Within optB88-vdW, tetragonal Fe2Ni9Ge [P4/mmm] (remark: doubtful: it includes the strain energy of another functional's geometry) is found to have a heat of formation of -0.1 eV/atom.
Within SOGGA, monoclinic Bi2S3 [P21/m] is found to have a compression modulus of 23 GPa. In experiments on Bi2S3 (Pnma), the bulk modulus is 36.6 GPa.
orthorhombic Pb2ZnS2Se [Cmc21] was studied in r2SCAN, where its longest Pb–neighbour distance in the first coordination sphere equals 3.525 Å.
Within TASK, Ti6Al2O [P-3m1] (at 6 GPa) is found to have a reflectance at 589 nm of 53.74 %, a real refractive index (589 nm) of 3.255, an optical constant k at λ = 589 nm of 3.169, a real refractive index (193 nm) of 1.420 and an optical constant k at λ = 193 nm of 1.951.
cubic CSe2 [Pa-3] (under an applied pressure of 4 GPa) was studied in SCAN (remark: doubtful: it includes the strain energy of another functional's geometry), where its enthalpy relative to the P42/mnm phase equals -16.76 meV atom⁻¹.
Within MS0, rhombohedral In2Ga5P6Sb [R3m] is found to have a theoretical minimum direct energy gap of 0.263 eV.
hexagonal Ti4NiGaN2 [P-6m2] was studied in r2SCAN, where its theoretical bandgap energy equals 0.0 eV.
rhombohedral ScPd2Ga4 [R-3m] (-1% axial strain in the [11-20] direction) was studied in r2SCAN, where its cell volume per atom equals 17 Å³/atom.
tetragonal Ni5Mn2Sb [I4/mmm] was studied in PBEsol, where its net magnetic moment μ equals 0.0 μ_B/atom.
Within LDA, cubic KTaO3 [Pm-3m] is found to have a cell volume per atom of 12 Å³/atom. Measurements on it find a volume of 12.69 Å³/atom (298 K, diffraction).
Within r2SCAN, orthorhombic Ti2Mo2CN [Imm2] ((100) plane strained biaxially by -1.5%) is found to have a longest Ti–neighbour distance in the first coordination sphere of 2.120 Å and a lattice strain perpendicular to the (100) planes of 1.373 %.
Within PBEsol, hexagonal ScNbZr6 [P-6m2] is found to have a heat of formation of 0.1 eV/atom.